Calculated properties

PET-OMAD-S (machine-learned potential) predicts that Ga3AlP4 (R3m) (remark: without LO-TO splitting) has a highest Γ-point phonon frequency of 439 cm⁻¹.
GGA-PBEsol gives InAuPdSn (P3m1) (remark: without LO-TO splitting) a highest Γ-point phonon frequency of 196 cm⁻¹.
GGA-PBE predicts that TiNiSi (F-43m) (remark: without LO-TO splitting) has a highest Γ-point phonon frequency of 329 cm⁻¹.
AM05 predicts that BSb (F-43m) (remark: without LO-TO splitting) has a highest Γ-point phonon frequency of 600 cm⁻¹.
GGA-PBEsol gives Na2AuSn (F-43m) (remark: without LO-TO splitting) a highest Γ-point phonon frequency of 202 cm⁻¹.
GGA-PBEsol gives rock-salt HfC (Fm-3m) (remark: without LO-TO splitting) a highest Γ-point phonon frequency of 450 cm⁻¹.
GGA-PBEsol predicts that fluorite-type PtSn2 (remark: without LO-TO splitting) has a highest Γ-point phonon frequency of 144 cm⁻¹.
GGA-PBEsol gives Ti3CdN (Pm-3m) (remark: without LO-TO splitting) a highest Γ-point phonon frequency of 629 cm⁻¹.
MACE-MPA-0 (machine-learned potential) gives RhNiTi2 (P4/mmm) (remark: without LO-TO splitting) a highest Γ-point phonon frequency of 261 cm⁻¹.
GGA-PBEsol predicts that orthorhombic FeSe2 (ε_biax = +2.4% in the (100) plane) (remark: without LO-TO splitting) has a highest Γ-point phonon frequency of 309 cm⁻¹.
GGA-PBEsol predicts that defect chalcopyrite CdGa2Se4 (remark: without LO-TO splitting) has a highest Γ-point phonon frequency of 253 cm⁻¹. Experiment gives it a highest zone-centre phonon of 257 cm⁻¹ (single crystal, room-temperature Raman).
GGA-PBEsol gives rocksalt PbSe (+4.5% uniaxial strain parallel to [001]) (remark: without LO-TO splitting) a highest Γ-point phonon frequency of 55 cm⁻¹. As measured, unstrained PbSe (NaCl type, Fm-3m) has a zone-centre TO phonon of 44 cm⁻¹ (77 K).
r²SCAN gives rocksalt TiC (Fm-3m) (pressurized to 9 GPa) (remark: without LO-TO splitting) a highest Γ-point phonon frequency of 540 cm⁻¹.
GGA-PBEsol predicts that AuPd2In (P-3m1) (remark: without LO-TO splitting) has a highest Γ-point phonon frequency of 219 cm⁻¹.
GGA-PBEsol predicts that Ag2H (P-3m1) (remark: without LO-TO splitting) has a highest Γ-point phonon frequency of 440 cm⁻¹.
GGA-PBEsol gives NaGe2 (P-3m1) (remark: without LO-TO splitting) a highest Γ-point phonon frequency of 252 cm⁻¹.
GGA-PBEsol predicts that Li2CuP (P63/mmc) (remark: without LO-TO splitting) has a highest Γ-point phonon frequency of 453 cm⁻¹.
GGA-PBEsol predicts that rocksalt SrO (ε_biax = -1% in the (111) plane) (remark: without LO-TO splitting) has a highest Γ-point phonon frequency of 215 cm⁻¹. When unstrained SrO (Fm-3m) is measured, the highest zone-centre phonon is 227 cm⁻¹ (infrared dielectric response).
GGA-PBEsol predicts that ε-FeSi (P213) (remark: without LO-TO splitting) has a highest Γ-point phonon frequency of 482 cm⁻¹. When it is measured, the highest zone-centre phonon is 454 cm⁻¹ (cubic B20, single crystal, 4 K, far-infrared reflectivity).
GGA-PBEsol predicts that NaAuTe (P63/mmc) (remark: without LO-TO splitting) has a highest Γ-point phonon frequency of 145 cm⁻¹.
GGA-PBEsol predicts that γ-TiAl (ε_biax = -3% in the (001) plane) (remark: without LO-TO splitting) has a highest Γ-point phonon frequency of 313 cm⁻¹.
r²SCAN gives AlB2-type ScB2 (P6/mmm) (remark: without LO-TO splitting) a highest Γ-point phonon frequency of 759 cm⁻¹.
GGA-PBEsol gives lithium niobite (LiNbO2) (remark: without LO-TO splitting) a highest Γ-point phonon frequency of 704 cm⁻¹.
PET-OMAD-S (machine-learned potential) gives delafossite CuInO2 (remark: without LO-TO splitting) a highest Γ-point phonon frequency of 651 cm⁻¹. In the lab, it shows a highest zone-centre phonon of 678 cm⁻¹ (3-layer polytype, powder, Raman).
r²SCAN predicts that ordered Hf0.75Zr0.25N (Pm-3m) (remark: without LO-TO splitting) has a highest Γ-point phonon frequency of 526 cm⁻¹.
PET-OMAD-S (machine-learned potential) gives Mg3NF3 (Pm-3m) (ε_biax = +1.2% in the (111) plane) (remark: without LO-TO splitting) a highest Γ-point phonon frequency of 579 cm⁻¹.
GGA-PBEsol predicts that rock-salt SrS (Fm-3m) (at 3 GPa) (remark: without LO-TO splitting) has a highest Γ-point phonon frequency of 206 cm⁻¹. In experiments on SrS (Fm-3m) at ambient pressure, the zone-centre TO phonon is 185 cm⁻¹.
GGA-PBEsol gives zinc-blende ZnS (F-43m) (at 6 GPa) (remark: without LO-TO splitting) a highest Γ-point phonon frequency of 311 cm⁻¹. In the lab, ZnS (F-43m) at ambient pressure shows a highest zone-centre phonon of 277 cm⁻¹ (Raman scattering at room temperature).
PET-OMAD-S (machine-learned potential) gives rock-salt ZrC (Fm-3m) (at 16 GPa) (remark: without LO-TO splitting) a highest Γ-point phonon frequency of 474 cm⁻¹. In the lab, ZrC (Fm-3m) at ambient pressure shows a zone-centre TO phonon of 13 THz (zone-centre optical mode, TO and LO not distinguished).
r²SCAN gives NiRu (P4/mmm) (remark: without LO-TO splitting) a highest Γ-point phonon frequency of 236 cm⁻¹.
PET-OMat-S (machine-learned potential) predicts that Hf3VN4 (Pm-3m) (remark: not the ground state; without LO-TO splitting) has a highest Γ-point phonon frequency of 529 cm⁻¹.
GGA-PBEsol predicts that AuAg2In (P3m1) (remark: without LO-TO splitting) has a highest Γ-point phonon frequency of 171 cm⁻¹.